MoAgTeO₆ in P3̄1c, #163; r2SCAN; principal EFG component V_zz at the Te site 3.09 ×10²¹ V/m²; quadrupole asymmetry parameter for tellurium 0.64; principal EFG component V_zz at the O site 8.11 ×10²¹ V/m²; quadrupole asymmetry parameter for oxygen 0.69; magnitude of the O quadrupole coupling constant 5.02 MHz; highest nuclear quadrupole resonance frequency of oxygen 1.40 MHz
PtIrRh₂ in R3̄m, #166; r2SCAN; plasma frequency 8.04 eV; root-mean-square Fermi velocity 5.34 ×10⁵ m/s; figure of merit ρ_0λ 4.47 ×10⁻¹⁶ Ω m²; ħω_p,min 7.06 eV; largest principal plasma frequency 8.49 eV; best-axis ρλ 3.99 ×10⁻¹⁶ Ω m²
La4GeBiN in Cmcm; r2SCAN+rVV10; Fermi-level DOS projected onto N 2p orbitals (per eV per N atom) 0.082
Ce3ThO8 in Pm-3m; r2SCAN shifted to the HSE06 gap; long-wavelength refractive index 2.32; electronic dielectric constant 5.38; optical constant n at 589 nm 2.44; Abbe's number 14; direct absorption edge (α = 1 μm⁻¹) 3.64 eV; calculated energy difference ΔE (absorption onset minus band gap) 0.34 eV
Hg2WBr8 in P-1; r2SCAN+rVV10; mean Bader effective charge Q_B of Hg 0.64 e; mean Bader effective charge Q_B of W 1.80 e; mean Bader effective charge Q_B of Br -0.38 e
Sn₄IrCo in P4/mmm, #123; r2SCAN; number of 5p electrons per tin atom in filled states 2.6; tin 5p band centre (filled states only, Fermi level at zero) -3.78 eV
Cu₃PtMg₂ in R3̄m, #166; r2SCAN; Cu–Cu nearest-neighbor distance 2.43 Å; d_NN(Pt–Cu) 2.57 Å; d_NN(Mg–Pt) 2.85 Å
W₃O₈ in Cmmm, #65; r2SCAN+U; compression modulus 290 GPa
NdTbH2I4 in P-6m2; r2SCAN+rVV10 shifted to the HSE06 gap (remark: 4f levels left out); direct absorption edge (α = 1 μm⁻¹) 3.81 eV; calculated energy difference ΔE (absorption onset minus band gap) 0.25 eV; direct absorption edge (α = 10 μm⁻¹) 4.12 eV; α_dir(589 nm) 0.00 per μm; ideal solar cell efficiency for a 0.5 μm thick absorber with direct absorption only 0.2 %
Hf₃In₂Cu₂Se₈ in C2/m, #12; HSE06; calculated bandgap 1.2 eV
CrLiNa₂Br₆ in R3, #146; HSE06; calculated bandgap 3.3 eV
Ru₂NiTi₃ in P4/mmm, #123; r2SCAN; number of 3d electrons per titanium atom in filled states 2.8; titanium 3d band centre (filled states only, Fermi level at zero) -2.55 eV; number of 3d electrons per nickel atom in filled states 8.7; nickel 3d band centre (filled states only, Fermi level at zero) -2.71 eV; number of 4d electrons per ruthenium atom in filled states 7.4; ruthenium 4d band centre (filled states only, Fermi level at zero) -3.08 eV
InCuYLi in F4̄3m, #216; r2SCAN; ΔH_f -0.4 eV atom⁻¹
C15 Rh₂La in Fd3̄m, #227; r2SCAN; 450 nm reflectance 53 %; 550 nm reflectance 59 %; 633 nm reflectance 67 %; 650 nm reflectance 69 %
ReSc₆O₁₂ in R3̄, #148; r2SCAN; average spin moment per Re atom including induced moments 1 μ_B
GaSc₂As in Cmcm, #63; r2SCAN; interband part of Im ε(ω) at a photon energy of 3 eV 10; interband part of Im ε(ω) at a photon energy of 5 eV 9.0
pyrochlore Zr₂Bi₂O₇; HSE06; calculated bandgap 4.0 eV; vs measured: Zr2Bi2O7 (defect fluorite, Fm-3m): band gap = 2.27 eV (powder, UV-Vis-NIR diffuse reflectance)
PdRbH₂ in Cmcm, #63; r2SCAN; mean atomic volume 20 Å3/atom
Mn3FeSi4 in R3; r2SCAN; mean atomic volume 12 Å3/atom
Pt₄Pd₃Ge in I4/mmm, #139; r2SCAN; interband part of Im ε(ω) at a photon energy of 0.5 eV 118; interband part of Im ε(ω) at a photon energy of 0.75 eV 93; interband part of Im ε(ω) at a photon energy of 1 eV 80; interband part of Im ε(ω) at a photon energy of 1.25 eV 58; interband part of Im ε(ω) at a photon energy of 1.5 eV 45; interband part of Im ε(ω) at a photon energy of 2 eV 23
Bi₄Au₃Gd₃ in I4̄3d, #220; HSE06; calculated smallest valence-to-conduction band separation at the same k-point 0.74 eV
K₃B₁₂H₁₂I in R3̄m, #166; r2SCAN; elastic stiffness constant C11 27.9 GPa; elastic stiffness constant C12 11.7 GPa; elastic stiffness constant C13 10.8 GPa; elastic stiffness constant C33 24.9 GPa; elastic stiffness constant C44 13.8 GPa; elastic stiffness constant C14 3.0 GPa
Ga₅MnLa₃O₁₄ in P321, #150; HSE06; calculated smallest valence-to-conduction band separation at the same k-point 4.23 eV
Ga₄Au₃PdSr₂ in P4̄m2, #115; r2SCAN; 450 nm reflectance 61 %; 550 nm reflectance 70 %; 633 nm reflectance 70 %; 650 nm reflectance 70 %
Ni₁₉Si₁₂ in C2, #5; r2SCAN; mean atoms-in-molecules (AIM) basin volume for Ni 11.2 Å³; mean atoms-in-molecules (AIM) basin volume for Si 11.7 Å³
FeRh4Zn2Sn in P4/mmm; r2SCAN; principal EFG component V_zz at the Fe site 0.39 ×10²¹ V/m²; quadrupole asymmetry parameter for iron 0.00; principal EFG component V_zz at the Rh site 0.66 ×10²¹ V/m²; quadrupole asymmetry parameter for rhodium 0.55; principal EFG component V_zz at the Sn site 0.54 ×10²¹ V/m²; quadrupole asymmetry parameter for tin 0.00
AgZr₂Sc in Pmma, #51; r2SCAN; lightness (L*) 82; CIELAB a* -2; CIE b* 4; colour coordinate C* (CIELAB) 5
RbSbCl₆ in C2/c, #15; r2SCAN+rVV10; ΔH_f -1.4 eV atom⁻¹
PbBi6Te10 in R-3m; r2SCAN+rVV10; K/G 1.61; longitudinal speed of sound 2.72 km/s; v_t 1.58 km/s; v_m 1.76 km/s; characteristic Debye temperature Θ 160 K; κ_L,min 0.31 W/(m K)
Sn₂ZnMg₂ in Ibam, #72; r2SCAN; mean Bader effective charge Q_B of Mg 1.48 e; mean Bader effective charge Q_B of Zn -0.51 e; mean Bader effective charge Q_B of Sn -1.23 e
Ir₉CrV₂ in P4/mmm, #123; r2SCAN; mean Bader effective charge Q_B of V 1.41 e; mean Bader effective charge Q_B of Cr 1.15 e; mean Bader effective charge Q_B of Ir -0.44 e
Li₆O₅AsBr in F4̄3m, #216; r2SCAN; number of 4s electrons per arsenic atom in filled states 0.5; normalized first moment of the occupied As 4s projected density of states about the VBM -8.35 eV; number of 4p electrons per arsenic atom in filled states 1.2; normalized first moment of the occupied As 4p projected density of states about the VBM -4.93 eV; number of 2p electrons per oxygen atom in filled states 5.2; normalized first moment of the occupied O 2p projected density of states about the VBM -2.19 eV